Simulation summary

According to PET-MAD-S 1.6 (machine-learned potential), H₆Mg₂Sr (P3̄1m) (under biaxial strain of -0.75% in the (112̄0) plane) has a volume of 12.9 Å³/atom. According to optB88-vdW, Au₂LuO₆Sc (P2/m) (under biaxial strain of +4.5% in the (100) plane) has a volume of 14.6 Å³/atom. At the vdW-DF2 level, InNaSe₂ (R3̄m) shows a volume of 27.0 Å³/atom. Experiment gives it a volume of 23.79 Å³/atom (diffraction). According to PBEsol, Ba4Co2Ag2CN (I4/mmm) has a volume of 23.3 Å³/atom.